DFT results

- WLuN$_3$ in R3c, rhombohedral: DFT (PBEsol) V/N 11.9 Å^3/atom
- Cd$_5$NiTi$_2$ in I4/mmm, tetragonal: DFT (PBEsol) V/N 17.5 Å^3/atom
- Mg$_4$CsSbAs$_2$ in P4/mmm, tetragonal: DFT-LDA V/N 27.1 Å^3/atom
- Sn$_4$Ru$_3$ in R-3m, rhombohedral: DFT (PBEsol) V/N 18.2 Å^3/atom
- V$_4$C$_2$SnPb in P-6m2, hexagonal: MACE-MPA-0 (machine-learned potential) V/N 14.1 Å^3/atom
- elemental nitrogen in P2$_1$, monoclinic, at p = 2 GPa: HSE06+D3 V/N 16.7 Å^3/atom
- trigonal elemental selenium in P3$_1$21, trigonal: DFT-LDA (remark: doubtful: it relaxed to a cell whose proportions differ from the given one's by over 8%) V/N 22.9 Å^3/atom; vs lab value: volume = 26.10 Å³/atom (diffraction)
- ordered PbSe$_{0.5}$S$_{1.5}$ in Cmmm, orthorhombic: r2SCAN meta-GGA V/N 24.7 Å^3/atom
- K$_4$CuAgSbBi in Cm, monoclinic, +1.5% uniaxial strain parallel to [001]: PET-OMAD-S (machine-learned potential) V/N 33.2 Å^3/atom
- Pd$_3$YbB in Pm-3m, cubic: LDA+U V/N 14.8 Å^3/atom; vs lab value: volume = 13.66 Å³/atom (diffraction)
- Zn$_4$RhSc$_5$ in P4/mmm, tetragonal: r2SCAN meta-GGA V/N 18.1 Å^3/atom
- TiGeSi$_2$O$_8$ in P3, trigonal: DFT (PBEsol) V/N 17.9 Å^3/atom
- elemental chlorine in Cmce, orthorhombic: rev-vdW-DF2 V/N 25.4 Å^3/atom; vs lab value: volume = 27.53 Å³/atom (22 K, diffraction)
- Lu$_3$CaSe$_4$ in Cmmm, orthorhombic: HSE06 hybrid DFT V/N 22.9 Å^3/atom
- divanadium pentasulfide in Pmmn, orthorhombic: r2SCAN+D3(BJ) V/N 24.5 Å^3/atom
- beta-brass (ZnCu) in Pm-3m, cubic, (111) plane strained biaxially by -0.75%: PET-OMAD-S (machine-learned potential) V/N 12.2 Å^3/atom; vs lab value: unstrained ZnCu (Pm-3m): volume = 12.77 Å³/atom (diffraction)
- Nb3W3Mo2 in Cmm2, +3% uniaxial strain along [100]: r2SCAN meta-GGA V/N 16.7 Å^3/atom
- AgAlSTe in C2, I212121 order: r2SCAN meta-GGA V/N 25.6 Å^3/atom
- CI2Se4 in Pna21: r2SCAN+D3(BJ) (remark: doubtful: it relaxed to a cell whose proportions differ from the given one's by over 8%) V/N 30.2 Å^3/atom
- Sn$_3$Ag$_2$In$_2$ in I4/mmm, tetragonal: DFT (PBEsol) V/N 22.9 Å^3/atom
- Nb$_4$Ta$_3$C$_2$N$_5$ in R3m, rhombohedral: r2SCAN meta-GGA V/N 10.9 Å^3/atom
- In$_3$PAsSb in Pm, monoclinic, (001) plane strained biaxially by -2%: PET-OMAD-S (machine-learned potential) V/N 28.4 Å^3/atom
- Hg$_2$Cd$_2$MgTe$_5$ in I-4m2, tetragonal, -2% uniaxial strain parallel to [001]: HSE06 hybrid DFT V/N 34.9 Å^3/atom
- Pd$_2$Ni$_2$Fe$_7$Cu$_3$ in P4mm, tetragonal: SevenNet-0 (machine-learned potential) V/N 12.2 Å^3/atom